| Formula | Symmetry | Case | Theory | Remark | Result | experiment |
|---|---|---|---|---|---|---|
| Al10Ni3Na7O24 | Amm2, no. 38 | - | DFT (r2SCAN) | the magnetic order is undecided | magnetic moment 0.1 μB/atom | - |
| Ni7Ba12Na2O27 | P321, no. 150 | - | DFT (r2SCAN) | - | bulk modulus 106 GPa | - |
| Sn3Cd4Co3 | Im-3m, no. 229 | - | DFT (r2SCAN) | - | magnetic moment 0.1 μB/atom | - |
| PdReP2 | P2_1/m, no. 11 | - | r²SCAN+rVV10 | - | volume 15 Å³/atom | - |
| Y2SrBaS5 | P2_1/m, no. 11 | - | DFT (r2SCAN) | - | calculated band gap 1.9 eV | - |
| Ru3Ge2 | P2_1/m, no. 11 | - | DFT (r2SCAN) | - | density 10.85 g/cm³; energy above competing phases 88 meV/atom; cohesive energy 5.46 eV/atom; states at Fermi level 0.53 per eV per atom | - |
| PtNi3Fe4Si16 | P-4m2, no. 115 | - | DFT (r2SCAN) | - | formation energy -0.3 eV/atom | - |
| In2RhCo3Zr2 | Pn-3m, no. 224 | - | DFT (r2SCAN) | - | density 8.94 g/cm³; energy above competing phases 4 meV/atom; cohesive energy 4.91 eV/atom; states at Fermi level 0.31 per eV per atom | - |
| NaReSiO6 | P-1 | - | DFT (r2SCAN) | - | density 4.02 g/cm³; energy above competing phases 36 meV/atom; cohesive energy 5.66 eV/atom | - |
| ReSnCl6 | P-3, no. 147 | (0001) slab | r²SCAN+rVV10 | - | surface energy 0.1 J/m2 | - |
| SrScO2 | C2/c | - | DFT (r2SCAN) | the magnetic order is undecided | magnetic moment 0.0 μB/atom | - |
| AuGeNbO5 | R-3m | - | DFT (r2SCAN) | - | density 7.09 g/cm³; energy above competing phases 309 meV/atom; cohesive energy 5.14 eV/atom | - |
| Co2MnW | F-43m, no. 216 | - | DFT (r2SCAN) | - | calculated band gap 0.0 eV | - |
| YbS2 | Pa-3, no. 205 | - | DFT (r2SCAN) | - | formation energy -1.5 eV/atom | - |
| CaPb3OSe3 | P4/mmm | start: HSE06 | G0W0 from HSE06 with spin-orbit coupling | - | margin of the class by G0W0 0.35 eV; inversion energy by G0W0 (negative if inverted) -0.36 eV; lasting inversion energy by G0W0 -0.35 eV | - |
| AlYSr2O5 | Fmmm, no. 69 | - | DFT (r2SCAN) | - | density 5.11 g/cm³; energy above competing phases 56 meV/atom; cohesive energy 6.16 eV/atom | - |
| Mn2GeO4 | Pnma | - | hybrid DFT (HSE06) | - | volume 12 Å³/atom | - |
| ScCu2NaF8 | I422, no. 97 | - | r²SCAN+U | - | density 4.23 g/cm³; energy above competing phases 3 meV/atom | - |
| PdCoGe | Pnma, no. 62 | double counting: fixed, bands: pbesol, kelvin: 600 | PBEsol+DMFT at 600 K with a fixed double counting | - | magnetic ions' share of the states at the poorer edge of the gap by DMFT, taken as 0 if there is no gap or a wide band sets it 0.00 % | - |
| SnGeSiS6 | P1 | no spin | r²SCAN+rVV10 | - | volume 23 Å³/atom | - |
| TiMn2Se4 | Cmmm, no. 65 | - | DFT (r2SCAN) | - | density 5.17 g/cm³; energy above competing phases 49 meV/atom; cohesive energy 4.08 eV/atom | - |
| Zr4O | Cmce, no. 64 | - | a learned potential, Reuss's bound at 300 K, on a structure that the potential relaxed and DFT didn't | - | Reuss bulk modulus at 300 K by a learned potential 126.3 GPa | - |
| Ag2Se | C2/m, no. 12 | - | DFT (r2SCAN) | - | volume 26 Å³/atom | Ag2Se (P212121): volume = 19.80 Å³/atom (diffraction) |
| RuCr2BaO6 | C2/m, no. 12 | - | r²SCAN+U | - | density 5.14 g/cm³; energy above competing phases 38 meV/atom | - |
| VSr3Sb3 | C2/m, no. 12 | - | DFT (r2SCAN) | - | density 4.53 g/cm³; energy above competing phases 82 meV/atom; cohesive energy 3.48 eV/atom; states at Fermi level 0.28 per eV per atom | - |
| VFeO3 | R-3, no. 148 | - | r²SCANh | - | band gap by r2SCANh 1.02 eV; excess of the least direct gap over the band gap by r2SCANh 0.23 eV | - |
| Ba2Ru3O8 | C2/m | - | DFT (r2SCAN) | - | density 6.03 g/cm³; energy above competing phases 67 meV/atom; cohesive energy 5.30 eV/atom | - |
| Rh2O3(II)-type Fe2O3 | - | - | r²SCAN+U | - | volume 10 Å³/atom | Fe2O3 (R-3c): volume = 10.06 Å³/atom (diffraction) |
| CrSe2 | P-3m1 | - | r²SCAN+rVV10 | - | density 5.74 g/cm³; energy above competing phases 43 meV/atom; cohesive energy 3.70 eV/atom; states at Fermi level 0.49 per eV per atom | - |
| La2Ba3Sb4 | P-1, no. 2 | - | DFT (r2SCAN) | - | volume 38 Å³/atom | - |
| GeTeS | P-4, no. 81 | - | r²SCAN+rVV10 | - | density 4.51 g/cm³; energy above competing phases 32 meV/atom; cohesive energy 3.40 eV/atom | GeTeS (α): density = 5.1 g/cm³ |
| RuFeSr2O6 | Fm-3m, no. 225 | - | DFT (r2SCAN) | - | magnetic moment 0.0 μB/atom | - |